First-principles data

- Ca5Ge2Sb (I4/mcm): DFT-r2SCAN germanium 4s occupation number per atom 1.6, normalized first moment of the occupied Ge 4s projected density of states about the VBM -8.09 eV, germanium 4p occupation number per atom 4.1, normalized first moment of the occupied Ge 4p projected density of states about the VBM -1.80 eV, antimony 5s occupation number per atom 1.8, normalized first moment of the occupied Sb 5s projected density of states about the VBM -9.35 eV
- ThOs$_2$B$_2$ (Fddd): DFT-r2SCAN electric field gradient (EFG) V$_{zz}$ at thorium nuclei 14.6 ×10²¹ V/m², EFG asymmetry (Th) 0.33, magnitude of the Th quadrupole coupling constant 1098 MHz, electric field gradient (EFG) V$_{zz}$ at osmium nuclei 32.9 ×10²¹ V/m², EFG asymmetry (Os) 0.26
- Ba$_3$AlO$_4$ (Pnma): DFT-r2SCAN net spin moment 0.00 μB/atom
- Ba$_6$MgZn (I4/mmm): DFT-r2SCAN electric field gradient (EFG) V$_{zz}$ at magnesium nuclei 0.18 ×10²¹ V/m², EFG asymmetry (Mg) 0.63, magnitude of the Mg quadrupole coupling constant 0.871 MHz, maximum magnesium nuclear quadrupole resonance (NQR) frequency 0.245 MHz, electric field gradient (EFG) V$_{zz}$ at zinc nuclei 1.45 ×10²¹ V/m², EFG asymmetry (Zn) 0.36
- VIrB$_3$ (Cmcm): DFT-r2SCAN magnitude of the Ir quadrupole coupling constant 93.5 MHz, maximum iridium nuclear quadrupole resonance (NQR) frequency 48.8 MHz
- NbRhIrGa (I-4m2), 193Ir Mössbauer spectrum: DFT-r2SCAN quadrupole splitting (QS) at the Ir site -0.47 mm/s, electric field gradient (EFG) V$_{zz}$ at iridium nuclei -3.06 ×10²¹ V/m², EFG asymmetry (Ir) 0.00
- honeycomb lithium iridate: DFT-r2SCAN cell length a 5.051 Å; vs expt.: a = 5.17, b = 8.937, c = 5.123 Å (powder XRD, on the paper's own axes)
- amorphous Sb20Ge11Se51.1S17.9: DFT-HSE06 (remark: a learned potential made the glass) calculated E$_{gap}$ (excl. tail states) 2.354 eV
- Ba$_4$ZnNb$_3$O$_{12}$ (Im$\bar{3}$m): DFT-r2SCAN Curie temperature 77 K, MFA critical temperature T$_c$ 143 K, paramagnetic Curie–Weiss temperature 143 K, spin-wave bandwidth 441 meV
- RbPuV$_2$O$_8$ (C2/m): DFT-HSE06 calculated E$_g$^dir 2.60 eV
- Fe10Al6B (P-31m): r²SCAN + spin-orbit coupling orbital moment of Al for c-axis magnetisation -0.003 Bohr magnetons, orbital moment of B for c-axis magnetisation -0.002 Bohr magnetons, Al orbital moment for magnetization along [1 $\bar{1}$ 0] -0.002 Bohr magnetons, B orbital moment for magnetization along [1 $\bar{1}$ 0] -0.002 Bohr magnetons
- Zr$_3$PdPt$_2$InAl$_2$ (Amm2): DFT-r2SCAN electric field gradient (EFG) V$_{zz}$ at platinum nuclei 27.9 ×10²¹ V/m², EFG asymmetry (Pt) 0.41